{"formula": "monoclinic TiPtSO3", "sg": "Cm", "xc": "HSEsol", "remark": "doubtful: it includes the strain energy of another functional's geometry", "energy of mixing from TiPtO4 and TiPtS4 in the I41md structure [meV/atom]": 157.9}
{"formula": "nickel orthosilicate spinel", "xc": "HSE06", "calculated widest gap near the Fermi level [eV]": 4.671, "calculated gap between filled and empty levels [eV]": 4.671, "largest spin moment on one atom [μB]": 1.742, "experimental value": "Ni2SiO4 (Pnma): ordered moment = 2.03 μB (for Ni, 2 K, neutron powder diffraction)"}
{"formula": "orthorhombic Y3AuZn2AlGa2", "sg": "Amm2", "xc": "LDA", "remark": "doubtful: it includes the strain energy of another functional's geometry", "formation energy [eV/atom]": -0.65}
{"formula": "rhombohedral TiMo2Si2C5", "sg": "R3m", "case": "neutral point defect V_Si (site 1 of 2), relative to the pure elements, supercell of 40 atoms", "xc": "r2SCAN+SOC", "formation energy [eV]": 5.91}
{"formula": "NiAs-type palladium monotelluride", "case": "point defect Br_Te, 1 in every 24 substituted", "xc": "r²SCAN", "remark": "doubtful", "density of states within about 0.4 eV of the Fermi level [states/eV per atom]": 0.441}
{"formula": "monoclinic lead selenide", "sg": "C2/m", "xc": "rev-vdW-DF2", "shear modulus (Hill average) [GPa]": 12.59, "Young's modulus (Hill average) [GPa]": 31.95, "Poisson's ratio (Hill average)": 0.269, "experimental value": "PbSe (Fm-3m): Young's modulus = 64.8 GPa, Poisson's ratio = 0.27 (polycrystal); PbSe (clausthalite, Fm-3m): shear modulus = 25.9 GPa"}
{"formula": "cubic Ti4Co7Ge6", "sg": "Im-3m", "case": "point defect Sn_Co (6-fold site), 1 in every 14 substituted", "xc": "MVS", "remark": "doubtful", "net spin moment of the cell [μB]": 15.91}
{"formula": "cubic Pd2Ni6N(111) surface", "sg": "Fm-3m", "case": "t_film = 4.2 Å", "xc": "r²SCAN", "work function [eV]": 5.16}